According to r²SCANh, Cs7Ga4HfLu3O16 (P-4) has a computed direct band gap of 4.76 eV, a D_calc of 5.62 g cm⁻³ and an energy above the convex hull of competing phases of 70 meV per atom.
According to hybrid DFT (HSE06), Gd5O12Sc3 (I2_12_12_1) has a computed direct band gap of 5.05 eV and a computed energy gap including spin-orbit interaction of 5.01 eV.
According to hybrid DFT (HSE06), Ga6LiSi (Cmc2_1) has a computed direct band gap of 1.31 eV.
At the hybrid DFT (HSE06) level, Nb2O6V (P4_2/mnm) shows a computed direct band gap of 0.78 eV and a computed energy gap including spin-orbit interaction of 0.75 eV.
At the hybrid DFT (HSE06) level, AgScTe2 (P-3m1) shows a computed direct band gap of 1.66 eV.
At the HSE06+D3 level, Li2Te2V (R-3m) shows a computed direct band gap of 2.54 eV, a D_calc of 5.13 g cm⁻³ and an energy above the convex hull of competing phases of 78 meV per atom.
At the hybrid DFT (HSE06) level, ferroelectric orthorhombic HfO2 shows a computed direct band gap of 6.33 eV and a computed energy gap including spin-orbit interaction of 6.05 eV. In the lab, HfO2 (monoclinic, P21/c) shows a band gap of 5.8 eV. In the lab, HfO2 (phase not stated) shows a smallest direct gap of 5.9 eV.
At the hybrid DFT (HSE06) level, O9Ra3SnTi2 (P-3m1) shows a computed direct band gap of 4.02 eV, a D_calc of 8.48 g cm⁻³ and an energy above the convex hull of competing phases of 25 meV per atom.
According to DFT-PBEsol, Bi2LaPd2Sc (R3m) has a computed direct band gap of 0.35 eV.
At the hybrid DFT (HSE06) level, CrLaS3 (Pnma) shows a computed direct band gap of 1.28 eV and a computed energy gap including spin-orbit interaction of 1.25 eV.
At the hybrid DFT (HSE06) level, Mg5O8Sc2 (I4/mmm) shows a computed direct band gap of 4.86 eV.
According to hybrid DFT (HSE06), SiTe3Tl2 (P-1) has a computed direct band gap of 1.26 eV.
According to hybrid DFT (HSE06), GaInTe4Tl2 (P4/nbm) has a computed direct band gap of 1.00 eV. As measured, GaInTe4Tl2 (alloy, I4/mcm) has a band gap of 0.85 eV (thermal gap from resistivity and Hall carrier density).
According to hybrid DFT (HSE06), B2 CsF has a computed direct band gap of 8.01 eV.
According to hybrid DFT (HSE06), Y3InO4Br2 (P4/mmm) has a computed direct band gap of 2.21 eV.
At the r²SCAN+U level, LuMoO3 (Pnma) shows a computed direct band gap of 3.35 eV.